[r2SCAN+rVV10] orthorhombic Al5Sb3Te3 [Pmm2]: rms displacement of Al along the a axis at 298 K = 0.113 Å, b-axis RMS displacement of Al at 298 K = 0.108 Å, root mean square atomic displacement (Al, ∥ c, 298 K) = 0.114 Å, rms displacement of Sb along the a axis at 298 K = 0.104 Å, b-axis RMS displacement of Sb at 298 K = 0.102 Å, root mean square atomic displacement (Sb, ∥ c, 298 K) = 0.105 Å
[r2SCAN + SOC] rhombohedral YKTe2 [R-3m]: undoped conductivity σ along lattice vector a divided by scattering time τ at 600 K = 2e-05 ×10¹⁸ per Ω m s, σcc/τ at zero doping and T = 600 K = 5.7e-06 ×10¹⁸ per Ω m s
[r2SCAN+rVV10] RbAuI2Cl2 [P21/c]: magnitude of the Au quadrupole coupling constant = 127 MHz, highest Au NQR frequency = 67.2 MHz
[r2SCAN + SOC] Hg4ZnTe5 [R3m] (remark: The undoped crystal's own electrons and holes change the coefficient by 10 μV/K or more up to 10¹⁹ per cm³ at 300 K, up to 10¹⁹ at 600 K and up to 10²⁰ at 900 K, and the second set's often at heavier doping and lower temperature too. Those values, of which some even have their sign reversed, hang on the overlap, and on giving electrons and holes the same relaxation time. r2SCAN can close a real gap): Seebeck coefficient along c at zero doping and T = 300 K = -97 uV/K, Seebeck coefficient along c at zero doping and T = 600 K = -107 uV/K, Seebeck coefficient along c at zero doping and T = 900 K = -95 uV/K
[r2SCAN + SOC] spinel Rh4FeCuS8 [F-43m]: anisotropy constant K = -0.050 MJ/m³, magnetic anisotropy ΔE = -0.075 meV per magnetic atom
[r2SCAN meta-GGA] orthorhombic CoY2B10 [Pbam]: CIELAB b* (+ yellow, − blue) = 0.00
[r2SCAN meta-GGA] Y2PtS [R-3m]: net magnetic moment μ = 0.00 μB per atom
[r2SCAN meta-GGA] tetragonal FeRaAsO [P4/nmm]: N(EF) including spin-orbit coupling = 0.69 per eV per atom
[r2SCAN + SOC] tetragonal Sn3AlNi12 [P4/mmm]: anisotropy constant K = 0.024 MJ/m³, magnetic anisotropy ΔE = 0.0059 meV per magnetic atom
[HSE06 hybrid DFT] a-La2Si2O7, silver interstitial defect, site-to-site average (remark: this method failed its lab check; a learned potential made the glass): effective correlation energy U_eff at q = +1 = 3.60 eV, effective correlation energy U_eff at q = 0 = -0.45 eV
[r2SCAN meta-GGA] orthorhombic IrNb3N [Cmcm], Ir-193 Mossbauer data: quadrupole splitting ΔEQ of Ir = 4.65 mm/s, electric field gradient Vzz at Ir = 28.4 ×10²¹ V/m², (Vxx − Vyy)/Vzz at the Ir site = 0.62
[r2SCAN meta-GGA] tetragonal AlZn2Ir [I4/mmm]: electric field gradient Vzz at Ir = -16.0 ×10²¹ V/m², (Vxx − Vyy)/Vzz at the Ir site = 0.00, magnitude of the Ir quadrupole coupling constant = 315 MHz, highest Ir NQR frequency = 157 MHz
[r2SCAN meta-GGA] Au3Cu on AlGaSb2(001): areal energy density of the interface = 0.06 J m⁻²
[r2SCAN+rVV10 with HSE06 band edges] cubic PbS (100)/PbFCl-type LaSF (001) heterojunction (remark: this method missed its lab check): CBO (film relative to the substrate) = -0.31 eV
[r2SCAN meta-GGA] tetragonal NbTiSc [P4/nmm] (remark: The state that began with all its spins parallel has moments of quite other sizes, and lies 28 meV per spin above this order in r2SCAN, which is far less than in the model. So its spins don't follow the model, and none of these values can be relied on): ΘCW = 17 K
[AM05] Rb [Im-3m]: rigidity modulus μ of the isotropic aggregate = 0.927 GPa, Young's modulus (isotropic average) = 2.49 GPa, orientation-averaged Poisson's ratio = 0.345, elastic tensor component C11 = 3.0 GPa, elastic tensor component C12 = 2.5 GPa, elastic tensor component C13 = 2.5 GPa; vs experiment: shear modulus = 0.91 GPa (bcc), Young's modulus = 2.35 GPa (bcc), Poisson's ratio = 0.3 (bcc, 298 K), C11 = 3.42 GPa (6 K), C12 = 2.5 GPa (cubic, single crystal, 170 K)
[r2SCAN meta-GGA] tetragonal Pt4NiLa2Sb3 [P-4m2]: (Vxx − Vyy)/Vzz at the Ni site = 0.21
[r2SCAN with HSE06 band edges] trigonal Sr2BaO3 [P-3m1], substitutional potassium impurity at the barium site, at the chemical potential limit most favorable to the defect (remark: further charges may be stable): E_form (EF at midgap) = -0.75 eV
[r2SCAN + SOC] tetragonal NiCoTi6 [I4/mmm]: anisotropy constant K = -0.014 MJ/m³, magnetic anisotropy ΔE = -0.011 meV per magnetic atom
[r2SCAN + SOC] ScNiSi3 [Cmmm], electrons (remark: The undoped crystal's own electrons and holes change the coefficient by 10 μV/K or more up to 10²¹ per cm³ at 300 K, up to 10²¹ at 600 K and up to 10²¹ at 900 K, and the second set's often at heavier doping and lower temperature too. Those values, of which some even have their sign reversed, hang on the overlap, and on giving electrons and holes the same relaxation time): S (600 K, doping 1e+18 cm⁻³) = 5 uV/K, S (600 K, doping 1e+19 cm⁻³) = 5 uV/K, S (600 K, doping 1e+20 cm⁻³) = 5 uV/K, S (600 K, doping 1e+21 cm⁻³) = 7 uV/K
[r2SCAN meta-GGA] tetragonal Pd14FeV [P4/mmm]: electric field gradient Vzz at V = -0.86 ×10²¹ V/m², (Vxx − Vyy)/Vzz at the V site = 0.00, magnitude of the V quadrupole coupling constant = 1.08 MHz, highest V NQR frequency = 0.232 MHz, electric field gradient Vzz at Fe = -2.07 ×10²¹ V/m², (Vxx − Vyy)/Vzz at the Fe site = 0.00
[r2SCAN meta-GGA] B20 ruthenium monosilicide: √⟨u²⟩ per Cartesian component for Ru at 298 K = 0.053 Å, √⟨u²⟩ per Cartesian component for Si at 298 K = 0.065 Å
[r2SCAN meta-GGA] monoclinic Mo2V6Ta [C2/m]: elastic constant C15 = 31.0 GPa, elastic constant C25 = 9.8 GPa
[DD-RSH-CAM] titanite (calcium titanium silicate) [C2/c], oxygen vacancy, atomic position 4e: 0, 0.07, 0.25 (remark: further charges may be stable): E_CBM - E(2+/+) = 1.58 eV
[r2SCAN meta-GGA] hexagonal ScYGe [P-62m]: spin-wave stiffness = 757 meV Å², Aex = 8.7 pJ/m
[r2SCAN meta-GGA] tetragonal BiCa2F2 [I4/mmm]: T_vis of a 10 nm film = 81 %
[r2SCAN meta-GGA] tetragonal IrRh2Co [I4/mmm], Ir-193 Mossbauer data: quadrupole splitting ΔEQ of Ir = -0.51 mm/s, electric field gradient Vzz at Ir = -3.24 ×10²¹ V/m², (Vxx − Vyy)/Vzz at the Ir site = 0.27
[r2SCAN+rVV10] rhombohedral Zn2La2I [R-3m]: ρλ figure of merit along the worst transport axis = 182 ×10⁻¹⁶ Ω m²
[r2SCAN + SOC] Ag8Te3Se [P1] (remark: The undoped crystal's own electrons and holes change the coefficient by 10 μV/K or more up to 10¹⁹ per cm³ at 600 K and up to 10²⁰ at 900 K, and the second set's often at heavier doping and lower temperature too. Those values, of which some even have their sign reversed, hang on the gap, and on giving electrons and holes the same relaxation time. r2SCAN usually makes a gap too narrow. HSE06 gives these bands a gap of 0.56 eV): Seebeck coefficient S of the undoped material at 900 K along the principal axis of lowest conductivity = -22 uV/K
[r2SCAN meta-GGA] orthorhombic CaB5O7F3 [Cmc21], 600 K: phonon frequency below which 50% of the heat is carried = 85 cm^-1, phonon frequency below which 90% of the heat is carried = 718 cm^-1
[r2SCAN meta-GGA] Ba3LuIr2O9 [P63/mmc]: electric field gradient Vzz at Ir = 32.0 ×10²¹ V/m², (Vxx − Vyy)/Vzz at the Ir site = 0.00
[r2SCAN meta-GGA] orthorhombic LiAuCm4O8 [Cmmm]: magnitude of the Au quadrupole coupling constant = 322 MHz, highest Au NQR frequency = 161 MHz